DFT results

[DFT (PBEsol)] NbCu [No. 221]: volume per atom = 14.7 A^3/atom
[PET-OMat-S (machine-learned potential)] V2Nb3N5 [No. 166], under 6 GPa: volume per atom = 9.9 A^3/atom
[DFT (r2SCAN)] WMoO6 [Imma]: volume per atom = 14.1 A^3/atom
[SevenNet-0 (machine-learned potential)] TiRu2Al [P4/mmm]: volume per atom = 14.2 A^3/atom
[PET-OMat-S (machine-learned potential)] Zn3Mn [No. 123], (001) biaxial strain, ε = -0.8%: volume per atom = 12.9 A^3/atom [experiment: unstrained Zn3Mn (Pm-3m): volume = 14.38 Å³/atom (diffraction)]
[DFT (PBE)] Ta2O5 [No. 139], under 2.5 GPa: volume per atom = 18.7 A^3/atom [experiment: Ta2O5 (Pmmm) at ambient pressure: volume = 12.73 Å³/atom (diffraction)]
[MACE-MPA-0 (machine-learned potential)] Ag2AuIrLu4 [No. 166]: volume per atom = 21.3 A^3/atom
[DFT (PBE)] rhombohedral TiBaO3 [No. 160]: volume per atom = 13.5 A^3/atom [experiment: volume = 12.83 Å³/atom (diffraction)]